DFT results

compound & symmetry & case & measured & theory & remark & result \\
\hline
tetragonal SnK$_{2}$Cl$_{6}$ & - & +1.5% uniaxial deformation along [001] & unstrained SnK2Cl6 (P4/mnc): volume = 27.61 Å³/atom (diffraction) & PET-MAD-S 1.6 (machine-learned potential) & - & cell volume per atom 28 Å^3/atom \\
ordered Sc$_{0.5}$In$_{0.5}$N & #123 & +1% uniaxial deformation along [110] & - & PET-MAD-S 1.6 (machine-learned potential) & - & lowest optical phonon frequency at Γ (imaginary shown as negative) 163.0 cm-1 \\
galena (PbS) & Fm-3m & - & formation enthalpy = -99 kJ/mol (298 K) & DFT-PBEsol & - & formation enthalpy -0.6 eV atom⁻¹ \\
GeSiN$_{2}$O & #8 & (100) in-plane biaxial strain of -2.25% & - & PET-MAD-S 1.6 (machine-learned potential) & - & cell volume per atom 12 Å^3/atom \\
AlSc$_{2}$LaO$_{6}$ & #31 & - & - & MACE-MPA-0 (machine-learned potential) & - & lowest optical phonon frequency at Γ (imaginary shown as negative) -59.07 cm-1 \\
ordered GaTe$_{0.25}$Se$_{0.75}$ & #156 & uniaxial [1-100] strain of +1.5%, laterally clamped & - & PBE+D3(BJ) & - & harmonic average of the effective mass of holes over crystal directions 0.128 m_0; elastic strain energy 1.360 meV atom⁻¹; σ (uniaxial, tension positive) 1.252 GPa \\
1T-TiSe$_{2}$ & - & - & - & PBE+D2 & - & D(E) averaged from about 0.2 eV below to about 0.2 eV above E$_{F}$ 0.310 states/eV per atom; ⟨v$_{F}$⟩ 4.195 10⁵ m/s \\
ZnPbO$_{2}$ & #129 & (001) in-plane biaxial strain of +3% & - & DFT-PBEsol & - & strain component in the direction normal to (001) -3.083 % \\
ordered NaBr$_{0.75}$Cl$_{0.25}$ & #221 & 2 GPa & - & DFT-PBEsol & - & harmonic average of the effective mass of holes over crystal directions 0.936 m_0 \\
NbMo$_{2}$WSe$_{8}$ & #187 & - & - & DFT (LDA) & doubtful: it includes the strain energy of another functional's geometry & formation enthalpy -0.7 eV atom⁻¹ \\
Fe$_{2}$Mn & #69 & - & - & PET-OMat-S (machine-learned potential) & without LO-TO splitting & highest optical phonon frequency at Γ 278 cm-1 \\
C15b Ni$_{5}$Hf & - & - & - & LAK & - & D(E) averaged from about 0.2 eV below to about 0.2 eV above E$_{F}$ 0.559 states/eV per atom \\
In2SeS & - & sheet & - & DFT-r2SCAN & doubtful & ionization energy 6.5 eV \\
ordered W$_{0.75}$Mo$_{0.25}$Si$_{2}$ & #12 & -1.5% uniaxial deformation along [100] & - & PET-MAD-S 1.6 (machine-learned potential) & - & cell volume per atom 13 Å^3/atom \\
ordered Sr$_{0.5}$Ca$_{0.5}$HfO$_{3}$ & #123 & 3 GPa & - & DFT-PBE & - & cell parameter a 5.818 Å; c-axis length 4.114 Å; crystallographic density D$_{x}$ 6.923 g/cm^3; mean nearest-neighbour distance 2.227 Å \\
CuAgI$_{2}$ & #156 & - & - & PBE0+D3(BJ)-ATM & - & theoretical direct gap E$_{g}$,dir 3.159 eV \\